Simulation summary

- β-NiZn (Pm-3m, No. 221): GGA-PBEsol volume 11.4 Å³ per atom; vs experiment: volume = 12.30 Å³/atom (diffraction)
- H2InFeS4 (Pm, No. 6): LDA formation energy -0.44 eV per atom
- CoCu (R-3m, No. 166): GGA-PBEsol density 9.291 g/cm³, mean distance to the nearest neighbour 2.465 Å, lattice constant a 2.465 Å, lattice constant c 12.48 Å, shortest distance from Cu to another atom 2.465 Å
- ZrSiGe2 (R3m): GGA-PBE volume 25.2 Å³ per atom
- Au2AgIn (P-6m2, No. 187): SevenNet-l3i5 (machine-learned potential) lowest optical phonon at the zone centre (negative if imaginary) 46.30 cm⁻¹
- Hf3Zr2TiN6 (C2/m, No. 12), under uniaxial strain of +1.2% in the [001] direction: GGA-PBE density of states within about 0.4 eV of the Fermi level 0.332 states/eV per atom
- Cr2As (P4/nmm), -1% biaxial strain in the (001) plane: PET-OMat-S (machine-learned potential) volume 13.1 Å³ per atom; vs experiment: unstrained Cr2As (P4/nmm): volume = 13.64 Å³/atom (diffraction)
- Ga2AsCl (Pmn2_1, No. 31), applied [001]–[010] shear of +2.25%: LDA density of states within about 0.2 eV of the Fermi level 0.059 states/eV per atom, energy relative to the unstrained cell 1.496 meV/atom, shear stress 0.706 GPa
- Li2Co3TaO8 (R-3m), -1% uniaxial strain along [0001]: GGA-PBEsol hole mass (harmonic mean over directions) 2.807 m_e, energy relative to the unstrained cell 0.691 meV/atom, uniaxial stress, positive in tension -2.035 GPa
- ordered ZrS0.5SeTe0.5 (P3m1, No. 156): LDA (remark: doubtful: it includes the strain energy of another functional's geometry) formation energy -1.15 eV per atom
- Nb2CAl (P6_3/mmc, No. 194), with the lattice vectors of Nb2CSn: r²SCAN density of states within about 0.2 eV of the Fermi level 0.461 states/eV per atom
- rock-salt AlAs (Fm-3m, No. 225): PW91 (remark: doubtful: it includes the strain energy of another functional's geometry) energy relative to the Pa-3 structure 144.7 meV/atom